DFT results

MS-B86bl gives rhombohedral Ti3NbN (R-3m) a near-Fermi-level density of states (DOS, window half-width ≈ 0.4 eV) of 0.641 states/eV per atom.
HSE06 predicts that a Sn-on-Al substitution (SnAl) (site 1 of 3) in orthorhombic FeAl6 (Cmcm) (1 in 24) has a near-Fermi-level density of states (DOS, window half-width ≈ 0.4 eV) of 0.251 states/eV per atom.
PBEsol gives a neutral vacant Se site (VSe) (site 7 of 7) in a sheet of Hf2Ti2Se7Te (36-atom cell) a near-Fermi-level density of states (DOS, window half-width ≈ 0.4 eV) of 0.388 states/eV per atom.
HISS predicts that a Ga-on-Al substitution (GaAl) (12-fold site) in monoclinic Co5Al6 (C2/m) (1 in 18) has a near-Fermi-level density of states (DOS, window half-width ≈ 0.4 eV) of 0.229 states/eV per atom.
r2SCAN+SOC gives a neutral vacant Rh site (VRh) in orthorhombic La4RhGa3 (Pmm2) (32-atom cell) a near-Fermi-level density of states (DOS, window half-width ≈ 0.4 eV) of 0.913 states/eV per atom.
r²SCAN gives WAlO4 (I41/a) a near-Fermi-level density of states (DOS, window half-width ≈ 0.4 eV) of 0.450 states/eV per atom.
HSE06 predicts that a neutral vacant O site (VO) in tetragonal Ba6Bi3O2 (I4/mmm) (33-atom cell) has a near-Fermi-level density of states (DOS, window half-width ≈ 0.4 eV) of 0.395 states/eV per atom.
LDA gives a neutral Hf vacancy in HfZrV4 (F-43m) (24-atom cell) a near-Fermi-level density of states (DOS, window half-width ≈ 0.4 eV) of 1.466 states/eV per atom.
Measurements on Fe3Pt (Pm-3m) find an ordered moment of 2.7 μB (for Fe). r²SCAN predicts that L12-ordered Fe3Pt has a near-Fermi-level density of states (DOS, window half-width ≈ 0.4 eV) of 0.870 states/eV per atom, a spin polarization around the Fermi energy of -73.33 %, a max. atomic spin moment m_s of 3.106 μ_B and a μ_orb of the most magnetic element of 0.067 μ_B.
optPBE-vdW predicts that a neutral vacant Sn site (VSn) in tetragonal Pd9AgSn2 (P4/mmm) (24-atom cell) has a near-Fermi-level density of states (DOS, window half-width ≈ 0.4 eV) of 0.904 states/eV per atom.
PBEsol predicts that an As-on-Ge substitution (AsGe) (next to 2 Ge, 3 Si, 3 Ti and 2 Zr) in monoclinic ZrTi3Ge3Si5 (P2) (1 in 9) has a near-Fermi-level density of states (DOS, window half-width ≈ 0.4 eV) of 0.350 states/eV per atom.
PBEsol gives tetragonal BaCuN (P42/mmc) a near-Fermi-level density of states (DOS, window half-width ≈ 0.4 eV) of 0.313 states/eV per atom.